Computed values

Task: estimate the PBE result for a neutral Mo vacancy in NbMo [Cmmm] (under -1.5% of biaxial strain in the (100) plane, 32-atom cell).
Answer: mean density of states in a window of roughly ±0.4 eV centred on E$_{F}$ 0.756 states/eV per atom

Q: What does PBE give for an orthorhombic TiMo(010) slab [Cmmm, #65] (11.5-Å-thick slab)?
A: The electron work function is 4.65 eV.

Q: What does SevenNet-l3i5 (machine-learned potential) give for hexagonal BaSr$_{3}$Mn$_{4}$O$_{12}$ [P-6m2, #187] (remark: not the ground state; doubtful: the cell and its end members may not have kept one structure)?
A: The alloy formation enthalpy from the P63/mmc parent compounds SrMnO$_{3}$ and BaMnO$_{3}$ is 7.915 meV/atom.

Q: What does vdW-DF-cx give for Pt3Se4Te2 [P3m1]?
A: The cell volume per atom is 22.1 Å3/atom.

Q: What does PBEsol give for Ga2AlAs3 [Cc]?
A: The electron band mass is 0.06 mₑ.

Task: estimate the rev-vdW-DF2 result for a sheet of CrPI [R3m] (1 layer).
Answer: average nearest-neighbor distance 2.505 Å, distance between the outermost atomic planes 3.072 Å and length of lattice vector a 3.569 Å

Q: What does PBEsol give for a Ga-on-Si substitution (site 4 of 4) in rhombohedral ordered Sn$_{0.2}$Si$_{0.8}$C [R3m, #160] (1 of 16 replaced) (remark: doubtful)?
A: The ΔE$_{sub}$ is 1.91 eV.

Q: What does PBE0@PBE give for a slab model of the (110) surface of indium(III) antimonide (roughly 11 Å in thickness, outermost Sb sites occupied by Bi)?
A: The calculated direct gap E$_{g}$,dir is 1.678 eV.

Task: estimate the PBEsol result for a neutral Mg antisite on the Si site in tetragonal ordered Mg$_{2}$Si$_{0.5}$Ge$_{0.5}$ [P4/mmm, #123] (24-atom simulation cell).
Answer: calculated energy of the lowest unoccupied state relative to the highest occupied state 0.000 eV

Q: What does PBE give for a rhombohedral TiNbRu$_{4}$Al$_{2}$(11-20) slab [R-3m, #166] (10.7-Å-thick slab) (remark: doubtful)?
A: The mean density of states in a window of roughly ±0.2 eV centred on E$_{F}$ is 0.473 states/eV per atom.

Q: What does r2SCAN give for the (11-20) surface of CaIn2 [P63/mmc] (7.3 Å film) (remark: doubtful: it includes the strain energy of another functional's geometry)?
A: The surface formation energy is 0.80 J/m².

Q: What does SevenNet-l3i5 (machine-learned potential) give for Y2HfZrO7 [Imma]?
A: The Hill shear modulus is 88.21 GPa, the Young's modulus E in the Hill approximation is 225.1 GPa, the ω$_{max}$(Γ) of the simulation cell is 769.0 cm-1, the alloy formation enthalpy from the Fd-3m parent compounds Y$_{2}$Hf$_{2}$O$_{7}$ and Y$_{2}$Zr$_{2}$O$_{7}$ is -0.148 meV/atom, the Poisson's ratio from the Hill-averaged bulk and shear moduli is 0.276 and the polycrystalline P-wave velocity is 6.723 km s⁻¹.

Task: estimate the LDA result for orthorhombic PdPt$_{5}$Ge$_{3}$ [Amm2, #38].
Answer: average distance between Pt and its 4 nearest neighbours 2.596 Å

Task: estimate the LDA result for an orthorhombic MnFePdNi(110) slab [Pmm2, #25] (8.5-Å-thick slab).
Answer: mean density of states in a window of roughly ±0.2 eV centred on E$_{F}$ 0.888 states/eV per atom, electron spin polarization in an energy window around E$_{F}$ -54.78 % and maximum site-projected spin moment 3.794 μ_B

Task: estimate the PBE result for a hexagonal tungsten dinitride(11-20) slab [P6$_{3}$/mmc, #194] (8.8-Å-thick slab).
Answer: electron work function 3.89 eV

Task: estimate the PBE result for trigonal ordered Ga$_{0.5}$Al$_{0.5}$N [P3m1, #156].
Answer: length of lattice vector a 3.172 Å and c lattice constant 5.143 Å

Task: estimate the PBE0@PBE result for γ-gallium(II) selenide.
Answer: calculated E$_{gap}$ 1.95 eV
Measurements on it find a band gap of 2.1 eV (Photoluminescence).

Q: What does PBEsol give for InScSe3 [P63/mmc]?
A: The length of lattice vector a is 4.307 Å and the c lattice constant is 16.25 Å.

Q: What does r2SCAN give for an orthorhombic dilithium cuprate(010) slab [Immm, #71] (3.7-Å-thick slab)?
A: The magnetic moment is 0.20 Bohr magnetons per atom.

Task: estimate the PBEsol result for a neutral Ga interstitial in stannite CuZn$_{2}$GaSe$_{4}$ (32-atom simulation cell).
Answer: calculated largest spacing between adjacent energy levels near the Fermi level 0.401 eV and calculated energy of the lowest unoccupied state relative to the highest occupied state 0.000 eV

Q: What does PBEsol give for a NiAs-type aluminium arsenide(11-20) slab (5.6-Å-thick slab)?
A: The average nearest-neighbor distance is 2.507 Å, the film thickness measured between the outermost atomic centers is 4.365 Å and the minimum nearest-neighbour distance is 2.503 Å.

Task: estimate the PBEsol result for an atomically thin sheet of Sn$_{3}$SSe$_{3}$Te$_{2}$ (remark: doubtful).
Answer: electron work function 5.36 eV

Q: What does r2SCAN+D4 give for a neutral Te vacancy (next to 3 Bi and 3 Sb) in triclinic BiSbTe$_{3}$ [P-1, #2] (30-atom cell, μ$_{i}$ = μ$_{i}$(pure element)) (remark: doubtful: it includes the strain energy of another functional's geometry)?
A: The formation enthalpy is 1.81 eV.

Task: estimate the PBEsol result for a trigonal CuAl$_{3}$(10-10) slab [P-3m1, #164] (7.2-Å-thick slab).
Answer: mean density of states in a window of roughly ±0.2 eV centred on E$_{F}$ 0.319 states/eV per atom